Within r²SCAN, D019 Ti3Sn in P6_3/mmc, hexagonal (nonmagnetic calculation) is found to have a formation energy from the elements of -0.3 eV/atom.

CuInSi2P4 in I-42m was studied in HSE06+D3, where its calculated direct gap Eg^dir equals 1.17 eV and its D_calc equals 3.94 g cm⁻³.

zirconium cobalt germanide (ZrCo3Ge2) in C2/m, monoclinic was studied in r²SCAN, where its B0 equals 149 GPa.

Within HSE06, lead tantalum oxide (PbTa2O6) in Pnma, orthorhombic is found to have a calculated band gap Eg of 3.9 eV.

Within r2SCAN+rVV10, sodium gallium antimonide (NaGaSb4) in F222, orthorhombic is found to have a calculated Kane energy at the minimum direct band gap of 0.71 eV.

Rh3In3Ge4 in Im-3m (spin-orbit: if heavy) was studied in r²SCAN, where its electrical resistivity of a square nanowire 8 nm wide at 300 K (r2SCAN, with any SOC correction) equals 62.0 μΩ·cm.

Within r2SCAN+rVV10, NaGe3O in R-3m, rhombohedral is found to have a B0 of 67 GPa.

Within r²SCAN, potassium copper cadmium telluride (KCuCdTe2) in Pnma, orthorhombic is found to have a formation energy from the elements of -0.6 eV/atom.

Within r²SCAN, the Dy-Mg compound DyMg7 in Cmcm, orthorhombic is found to have a D_calc of 2.88 g cm⁻³ and a total DOS at the Fermi energy of 0.59 per eV per atom.

NF3·HF in Cm, monoclinic (nonmagnetic calculation) was studied in r2SCAN+rVV10, where its D_calc equals 2.11 g cm⁻³ and its E_coh equals 2.67 eV/atom.

Within r2SCAN+rVV10, the Sr-Mg-Bi compound Sr2MgBi2 in Cmc2_1, orthorhombic is found to have a formation energy from the elements of -1.0 eV/atom.

Within PBEsol, the (021) facet of Mg-Pt-Be compound MgPtBe2 in Cmcm, orthorhombic is found to have a surface energy of 1.4 J/m2.

Within r2SCAN+U, Bi2CuO4 in P4/ncc is found to have a mean atomic volume of 15 A^3/atom. In the lab, it shows a volume of 15.04 Å³/atom (diffraction).

Within Boltzmann equation in r2SCAN+rVV10, with Ni's mass set to 193.2, NiPtSe2Br2 in P-3m1, trigonal (temperature: 300, mass of: Ni, mass: 193.2) (remark: without scattering by spins) is found to have a b-axis lattice thermal conductivity at 300 K (BTE, r2SCAN) with the atomic mass of one element changed of 21.62 W/m·K and a lattice thermal conductivity along the c axis at 300 K (BTE, r2SCAN, one element's mass modified) of 0.57 W/m·K.

Within r²SCAN, the (103) surface of ZnB2O4 in I-4 is found to have a surface energy of 1.2 J/m2.

the Ru-Os compound RuOs in Pmma, orthorhombic was studied in phonons alone in r2SCAN, at 300 K, where its mean free path of conduction electrons at 300 K with the r2SCAN meta-GGA equals 9.5 nm.